DFT results

Mg$_{3}$Te$_{2}$S in #9, biaxial ε$_{∥}$ = -1.5%, (001) plane; r2SCAN; energy relative to the unstrained structure: 3.443 meV atom⁻¹; direction-averaged in-plane stress σ$_{ip}$ (positive for tension): -1.261 GPa
Pt$_{4}$Si$_{3}$Ge in #6; r2SCAN; distance from platinum to the closest atom in its first coordination shell: 2.398 angstrom; longest Pt–X distance (X = first-shell neighbor): 3.012 angstrom
SbGa4As5 in R3m; PET-OMat-S (machine-learned potential); ΔH$_{f}$: -0.2 eV per atom
AuNbTi in #129, at 16 gigapascals; PBEsol (remark: without LO-TO splitting); top zone-centre optical mode: 280 cm^-1
Al$_{2}$InN$_{3}$ in #164, at 12 gigapascals; PBEsol; mean atomic volume: 9 Å³/atom
SnPb$_{2}$S$_{3}$ in #11; HISS; computed bandgap energy: 0.4 eV
ZrHf$_{2}$Se$_{4}$S$_{2}$ in #8; PBEsol; m$_{h}$* (harmonic average over directions): 0.537 m0; arithmetic mean of the Voigt and Reuss shear moduli: 31.17 GPa; Young's modulus E in the Hill approximation: 75.86 GPa; highest zone-center phonon frequency of the computed cell: 335.3 cm^-1; E$_{mix}$ (ref. Hf$_{2}$ZrS$_{6}$ and Hf$_{2}$ZrSe$_{6}$, both Cm): 4.543 meV atom⁻¹; isotropic Poisson ratio (VRH): 0.217
Au$_{5}$Mg in #189; PBEsol; crystal density: 16.43 g cm⁻³; mean NN distance: 2.869 angstrom; a-axis length: 4.987 angstrom; c: 4.736 angstrom; avg. NN distance at the Au site (12 neighbors): 2.887 angstrom
NiAlF6 in C2/m, on the lattice of PtAlF6; rVV10; magnetic moment: 0.1 μ_B/atom
GaInSbN in #129; BLYP; N(E) within ~0.2 eV of E$_{F}$: 0.241 states/eV per atom
B2 AlRu, biaxial ε$_{∥}$ = +0.5%, (110) plane; PBEsol; N(E) within ~0.2 eV of E$_{F}$: 0.786 states/eV per atom; mean magnitude of the group velocity on the Fermi surface: 5.625 10⁵ m/s; ħω_p (directional average): 7.809 eV; product of resistivity and electron mean free path, averaged over directions: 5.578 10⁻¹⁶ Ω m²; energy relative to the unstrained structure: 0.882 meV atom⁻¹; direction-averaged in-plane stress σ$_{ip}$ (positive for tension): 2.088 GPa
Li$_{2}$NaBrI$_{2}$ in #139, at 3 gigapascals; HSE06; computed lowest direct band-gap energy E$_{dir}$: 5.503 eV
MgCa$_{2}$SrO$_{4}$ in #65; rigid-ion Morse (force field) (remark: doubtful: the cell and its end members may not have kept one structure); E$_{mix}$ (ref. Ca$_{3}$MgO$_{4}$ and Sr$_{3}$MgO$_{4}$, both Cmmm): -11.19 meV atom⁻¹
Ge4SSeTe2 in R3m, at 1.5 GPa; HISS; computed lowest direct band-gap energy E$_{dir}$: 0.981 eV
AlYLaMg in #216; r2SCAN; a-axis length: 7.567 angstrom; crystal density: 4.278 g cm⁻³; mean NN distance: 3.277 angstrom
AuLa$_{2}$LiO$_{2}$Se$_{2}$ in #115; r²SCAN+D4 (remark: without LO-TO splitting); top zone-centre optical mode: 443 cm^-1
Ti$_{2}$Zr$_{3}$Al in #123; PBEsol; N(E) within ~0.2 eV of E$_{F}$: 1.300 states/eV per atom; arithmetic mean of the Voigt and Reuss shear moduli: 39.27 GPa; Young's modulus E in the Hill approximation: 104.7 GPa; C11: 164.7 GPa; C12: 56.82 GPa; C13: 91.73 GPa
AuRhMg$_{4}$ in #123; PET-OMAD-S (machine-learned potential); arithmetic mean of the Voigt and Reuss shear moduli: 35.27 GPa; Young's modulus E in the Hill approximation: 89.89 GPa; C11: 107.2 GPa; C12: 68.80 GPa; C13: 54.73 GPa; C33: 64.23 GPa
AlPdSrBa in #160; PBEsol; intrinsic resistivity at 300 K: 61 μΩ-cm
AlB$_{4}$N$_{5}$ in #119, -1% [110] uniaxial strain; G0W0+BSE; binding energy E$_{b}$ of the lowest-energy direct exciton: 0.379 eV; n at 589 nm including e–h interaction: 2.139
Pt$_{2}$YBa in #123; PBEsol; intrinsic resistivity at 300 K: 14 μΩ-cm
PtBaP$_{2}$ in #10; MS2; ΔH$_{f}$: -0.9 eV per atom
pyrite-type RuS2 in Pa-3, at 9 GPa; LDA; mean atomic volume: 14 Å³/atom [expt.: RuS2 (Pa-3) at ambient pressure: volume 14.72 Å³/atom (diffraction)]
CuZn$_{2}$ in #129, biaxial ε$_{∥}$ = -1.2%, (001) plane; r2SCAN; a-axis length: 2.776 angstrom; c: 10.16 angstrom; crystal density: 8.246 g cm⁻³; mean NN distance: 2.559 angstrom; distance from copper to the closest atom in its first coordination shell: 2.482 angstrom; longest Cu–X distance (X = first-shell neighbor): 2.776 angstrom [expt.: unstrained CuZn2 (danbaite, cubic): density 7.36 g/cm³ (calculated from cell, X-ray)]